Computed values

Formula	Space group	Case	Functional	Remark	Result	observed
D019 WIr3	P63/mmc	Zr substituting for W, 1 in 6	DFT (r2SCAN)	-	ΔE_sub -1.97 eV	-
Sr2ZnO2I2	I4/mmm, #139	-	rVV10	-	frequency of the lowest Γ-point optical mode (negative values denote imaginary frequencies) 53.52 cm⁻¹	-
Y-Ni-Ga-Al compound YNi4GaAl2	R-3m, #166	(10-10) facet, 4.6 Å film	hybrid DFT (HSE06)	-	DOS near EF (about ±0.2 eV) 0.412 states/eV per atom	-
MgZn2HgSeTe3	Pm, #6	-	DFT (r2SCAN)	-	electron band mass 0.12 m0	-
MoPd5	-	(10-10) film, about 8 Å thick ({11-20} on the underlying hexagonal axes)	DFT (PBEsol)	-	cell parameter a 4.434 Å; b lattice parameter 4.763 Å; average nearest-neighbor distance ⟨dNN⟩ 2.674 Å; thickness between the outermost atoms 6.752 Å	-
RhAsS	P213	(001) surface, 11.5 Å film	DFT (PBEsol)	-	electron affinity χ 4.76 eV	-
ZrGeO4	I41/a	Rh substituting for Zr, 1 in 8	hybrid DFT (HSE06)	doubtful: the cell isn't fully relaxed	ΔE_sub 11.35 eV	-
YFBr2	P63/mmc, #194	2D sheet, 3 layers	MACE-MPA-0+D3(BJ) (machine-learned potential)	-	cleavage energy 0.21 J m⁻²	-
Ni-Zn compound Ni4Zn	I4/m, #87	(100) facet, 8.3 Å film	DFT (PBEsol)	-	DOS near EF (about ±0.2 eV) 1.447 states/eV per atom; spin polarization around the Fermi energy -66.97 %; largest local spin magnetic moment μ_spin 0.672 μ_B	-
Pb5Sn2Se7 (lead tin selenide)	C2/m, #12	N atom occupying a Se lattice site (site 4 of 4), 1 in 14	r2SCAN+rVV10+SOC	doubtful: it includes the strain energy of another functional's geometry	ΔE_sub 3.35 eV	-
MgCd2Se3 (magnesium cadmium selenide)	P-3m1, #164	-	DFT (r2SCAN)	-	calculated Eg 0.68 eV	-
Ni-Cu-Al compound Ni2CuAl4	R-3m, #166	(11-20) facet, 10.1 Å film	DFT (PBEsol)	-	DOS near EF (about ±0.2 eV) 0.374 states/eV per atom	-
TiSnS2Se2	P-3m1, #164	-	HSE06+D3(BJ)	-	calculated largest spacing between adjacent energy levels near the Fermi level 0.644 eV; calculated HOMO-LUMO gap 0.644 eV	-
RaCd2P2 (radium cadmium phosphide)	P-3m1, #164	Ge atom occupying a P lattice site, 1 in 12	DFT (PBEsol)	doubtful: the moment doesn't fit the electron count, so bands are partly filled on this k-mesh	calculated largest spacing between adjacent energy levels near the Fermi level 0.277 eV; calculated HOMO-LUMO gap 0.000 eV	-
Sr3Ta4O12 (strontium tantalum oxide)	Im-3, #204	-	TASK	doubtful	DOS near EF (about ±0.4 eV) 0.158 states/eV per atom	-
TaOI2	-	neutral vacant Ta site in a sheet, 32-atom cell	r2SCAN+D3(BJ)-ATM	-	calculated largest spacing between adjacent energy levels near the Fermi level 0.524 eV; calculated HOMO-LUMO gap 0.000 eV	-
Zr4BN2	P21/m, #11	neutral N interstitial, 28-atom cell, from the pure elements	DFT (r2SCAN)	-	E_form -2.71 eV	-
U-Ni-Zn compound UNi4Zn	F-43m, #216	-	DFT (PBEsol)	-	cell parameter a 6.764 Å	a = 6.813 Å (powder, X-ray diffraction)
Ba-Ca-Zn compound BaCa2Zn11	Immm, #71	-	DFT (PBEsol)	-	K0 60 GPa	-
Hf-Au-In compound Hf2Au2In	P42/mnm, #136	-	DFT (PBEsol)	-	single-crystal elastic constant C33 241.2 GPa; single-crystal elastic constant C44 73.87 GPa; polycrystalline Poisson's ratio ν (Hill average) 0.312; longitudinal wave speed cL in a polycrystal 3.974 km s⁻¹; transverse wave speed cT in a polycrystalline solid 2.079 km s⁻¹; Debye characteristic temperature from elastic data 257.2 K	-
CdI2-type SiS2	P-3m1, #164	Ni atom occupying a Si lattice site, 1 in 9	SCAN	doubtful: it includes the strain energy of another functional's geometry	ΔE_sub 0.59 eV	-
Zr-Pd-Zn compound ZrPd4Zn5	P4/mmm, #123	(110) facet, 8.7 Å film	HSE12s	doubtful: it includes the strain energy of another functional's geometry	surface formation energy 1.31 J m⁻²	-
Co4N (cobalt nitride)	Pm-3m, #221	Fe atom occupying a Co lattice site (12-fold site), 1 in 32	hybrid DFT (HSE06)	-	M_tot per cell 57.58 μ_B; largest local spin magnetic moment μ_spin 3.444 μ_B	-
MgSc2TaN4 (magnesium scandium tantalum nitride)	P2/m, #10	W atom occupying a Ta lattice site, 1 in 4	r2SCAN+SOC	doubtful: it includes the strain energy of another functional's geometry	ΔE_sub 2.26 eV	-
Ca-Ag-Cu compound Ca2AgCu2	C2/c, #15	(010) facet, 5.6 Å film	DFT (PBEsol)	-	surface formation energy 0.86 J m⁻²	-
Fe-Pt-Zn compound FePt2Zn	P4/mmm, #123	(110) facet, 7.8 Å film	DFT (PBEsol)	-	DOS near EF (about ±0.2 eV) 0.714 states/eV per atom; largest local spin magnetic moment μ_spin 3.137 μ_B	-
Rh-Ni compound Rh2Ni3	Immm, #71	(001) facet, 6.4 Å film	hybrid DFT (HSE06)	doubtful: it includes the strain energy of another functional's geometry	surface formation energy 1.51 J m⁻²	-
Mg-Zr-Pt compound Mg2ZrPt3	P4/mmm, #123	neutral vacant Pt site (next to 4 Mg, 4 Pt and 4 Zr), 24-atom cell, from the pure elements	DFT (PBEsol)	-	E_form 2.50 eV	-
MnAgZn	P4/nmm	neutral Mn-on-Zn antisite, 24-atom cell	DFT (r2SCAN)	doubtful	DOS near EF (about ±0.4 eV) 0.508 states/eV per atom; spin polarization around the Fermi energy -8.09 %; M_tot per cell 2.39 μ_B; largest local spin magnetic moment μ_spin 3.894 μ_B	-
Ga5AlSb6 (gallium aluminum antimonide)	Pmm2, #25	Pb atom occupying an Al lattice site, 1 in 4	r2SCAN-L	doubtful: it includes the strain energy of another functional's geometry	ΔE_sub 1.22 eV	-
InGaPAs	P2, #3	neutral In-on-As antisite defect (site 2 of 2), 24-atom cell	DFT (r2SCAN)	-	calculated HOMO-LUMO gap 0.000 eV	-
SrMgGe	Pnma	(001) surface, 16.9 Å film	hybrid DFT (HSE06)	-	surface formation energy 0.75 J m⁻²	-